According to MACE-MPA-0 (machine-learned potential), Cu7Mo6 (space group R-3m, rhombohedral) ((0001) biaxial strain, ε = +3%) has a volume per atom of 13.9 Å³/atom.
At the LDA level, Co2PdZrSi4 (space group Pm, monoclinic) (pressurized to 8 GPa) shows a density of states within about 0.2 eV of the Fermi energy of 0.404 states/eV per atom.
According to GGA-PBE, Ga7P6As (space group R3m, rhombohedral) (+6.75% shear deformation between [0001] and [1-100]) has an electron effective mass of 0.18 mₑ.
According to GGA-PBE, a 2D form of WSTe has an average in-plane Young's modulus of the sheet of 112.1 N/m.
According to GGA-PBE, zeta-Zn13Fe ((001) biaxial strain, ε = +1%) has a density of states within about 0.4 eV of the Fermi energy of 0.315 states/eV per atom, a DOS spin polarization near E_F of -13.41 %, a largest local spin magnetic moment μ_spin of 0.831 Bohr magnetons and a mean in-plane stress σ_∥ (positive = tensile) of 1.430 GPa.
According to PET-MAD-S 1.6 (machine-learned potential), YRbS2 (space group R-3m, rhombohedral) has a single-crystal elastic constant C44 of 27.15 GPa, a ν_H of 0.234, a polycrystalline longitudinal sound velocity of 4.707 km s⁻¹, a v_t (polycrystal) of 2.774 km s⁻¹ and a Debye temperature Θ_D from the average sound velocity of 303.4 K.
At the PBE+D3(BJ) level, SiC (space group P3m1) (+3% biaxial strain in the (10-10) plane) shows an electron effective mass of 0.36 mₑ. In experiments on unstrained SiC (α, P63mc), the electron mass is 0.6 m_e (averaged effective mass).
At the GGA-PBE level, a 2D form of WSeTe (biaxial in-plane strain ε = +1.5%) shows a computed electronic band gap of 1.19 eV.
According to r²SCAN, ordered Hf0.5Ti0.5O2 (space group C2/m, monoclinic) ((001) biaxial strain, ε = +4.5%) has an electron effective mass of 2.91 mₑ.
At the GGA-PBEsol level, Cu2AgAl (space group P-3m1, trigonal) shows a minimum optical phonon frequency ω_min at the Γ point (imaginary modes negative) of 73.44 1/cm.
At the HSE06@PBE level, rutile GeO2 (space group P42/mnm) (-3% biaxial strain in the (001) plane) shows a computed electronic band gap of 3.29 eV. In experiments on unstrained GeO2 (rutile, P42/mnm), the band gap is 4.6 eV (single crystal, spectroscopic ellipsometry).
At the GGA-PBEsol level, Li3KGeO4 (space group P-1, triclinic) ((001) biaxial strain, ε = -0.5%) shows a longest Ge–neighbour distance in the first coordination sphere of 1.846 angstrom and a relative change in the (001) interplanar spacing of 0.303 %.
At the r²SCAN level, ordered In2S2.5Se0.5 (space group C2, monoclinic) (+1% axial strain in the [100] direction) shows a volume per atom of 22.9 Å³/atom.
According to GGA-PBEsol, Cu2Ag2Co (space group R3m, rhombohedral) ((0001) biaxial strain, ε = +1.5%) has a net magnetization of 0.32 μB per atom.
According to PW91, indium phosphide (InP) has a volume per atom of 26.8 Å³/atom. Experiment gives it a volume of 25.41 Å³/atom (diffraction).
At the GGA-PBE level, iron diantimonide (FeSb2) (space group I4/mcm, tetragonal) shows a density of states within about 0.2 eV of the Fermi energy of 0.814 states/eV per atom and a largest local spin magnetic moment μ_spin of 1.732 Bohr magnetons.
At the GGA-PBE level, a 2D form of GaIn5S6 (in the In5GaSe6 lattice) (remark: doubtful) shows an EA of 4.88 eV.
At the MACE-MPA-0 (machine-learned potential) level, InBi (space group P4/nmm) shows a shear modulus (VRH average) of 10.97 GPa, a Hill Young's modulus E_H of 28.11 GPa, a single-crystal elastic constant C11 of 40.37 GPa, a single-crystal elastic constant C12 of 23.47 GPa, a single-crystal elastic constant C13 of 16.71 GPa and a single-crystal elastic constant C33 of 19.60 GPa.
According to SevenNet-0+D3(BJ) (machine-learned potential), LuGaO3 (space group C2/m, monoclinic) has an E_f of -2.88 eV atom⁻¹.
According to GGA-PBE, a 2D form of bismuth sulfide (Bi2S3) has an average nearest-neighbor distance of 2.797 angstrom, a vertical height h between the lowest and highest atoms of 6.637 angstrom, a lattice parameter a of 4.052 angstrom and a S-site bond distance averaged over the first neighbor shell of 2.874 angstrom.
According to GGA-PBEsol, Mg5CdO6 (space group C2/m) (+1.5% biaxial strain in the (001) plane, other dimensions held) has a strain energy per atom of 4.878 meV/atom and a mean in-plane stress σ_∥ (positive = tensile) of 5.410 GPa.
At the GGA-PBEsol level, TaNb3C4 (space group Pmmm) (-1.5% uniaxial strain along [001]) shows a density of states within about 0.2 eV of the Fermi energy of 0.343 states/eV per atom and a σ_uniaxial (tensile > 0) of -7.175 GPa.
According to r²SCAN, TaNbP2 (space group P-6m2) has a density of states within about 0.2 eV of the Fermi energy of 0.583 states/eV per atom and a mean Fermi speed of 3.588 10⁵ m/s.
At the r²SCAN level, suzukiite (VBaSi2O7) shows a largest local spin magnetic moment μ_spin of 1.060 Bohr magnetons.